Simulation summary

Crystal; Space group; Theory; Remark; Average volume per atom [Å³/atom]; measured
tetragonal Cs2I3BrF2; I4mm, tetragonal; hybrid DFT (HSE06); -; 39.4; -
tetragonal FeCu4Se4; I-42m, tetragonal; DFT (r2SCAN); -; 19.2; -
orthorhombic CoNiGe2; Pmn2_1, orthorhombic; SevenNet-l3i5 (machine-learned potential); -; 13.4; -
monoclinic Zr2CoGe; P2_1/m, monoclinic; PET-OMat-S (machine-learned potential); -; 17.9; -
Np4S3O; Pm-3m; DFT (r2SCAN); -; 20.6; -
GdPt2Ge2; P4/nmm; DFT (PBEsol); -; 18.3; -
Y5NiAu4; P4/mmm; PET-OMat-S (machine-learned potential); -; 22.6; -
tetragonal BaTiSn2O6; P4mm, tetragonal; MACE-MPA-0 (machine-learned potential); doubtful: it relaxed to a cell whose proportions differ from the given one's by over 8%; 14.4; -
orthorhombic Ba2LaO3; Immm, orthorhombic; DFT (r2SCAN); -; 19.5; -
trigonal SrNa2Se2; P-3m1, trigonal; DFT (PBEsol); -; 27.2; -
K4Pd2H6BrCl; Imm2; PET-OMat-S (machine-learned potential); -; 20.1; -
perovskite CaPbO3; -; r²SCAN+rVV10; -; 13.5; -
triclinic AgSnSiP3; P1, triclinic; DFT (r2SCAN); -; 21.9; -
orthorhombic La3YPtCu3; Pmm2, orthorhombic; vdW-DF2; -; 26.0; -
monoclinic CoC4N2H8O4; C2/m, monoclinic; MACE-MPA-0+D3(BJ) (machine-learned potential); -; 8.7; volume 8.70 Å³/atom (120 K, diffraction)
monoclinic CuMoO4; C2/c, monoclinic; DFT (PBEsol); -; 11.6; CuMoO4 (P-1): volume 12.68 Å³/atom (diffraction)
Ti6In2N; Fm-3m; DFT (PBEsol); -; 15.7; -
AuBi; Fm-3m; DFT (r2SCAN); -; 25.5; -
cubic Sc4NiPt3Cu4Sn4; P-43m, cubic; DFT (PBEsol); -; 16.3; -
orthorhombic SnO2; Pnma, orthorhombic; hybrid DFT (HSE06); -; 13.6; SnO2 (P42/mnm): volume 11.92 Å³/atom (diffraction)
rhombohedral PbNb2V2O11; R-3m, rhombohedral; hybrid DFT (HSE06); -; 15.0; -
monoclinic NiAgSe3; C2/m, monoclinic; DFT (r2SCAN); -; 20.0; -
CaAgTeI; C2/m; rev-vdW-DF2; -; 32.2; -
tetragonal KNa2VO4; I-42m, tetragonal; DFT (r2SCAN); -; 14.9; -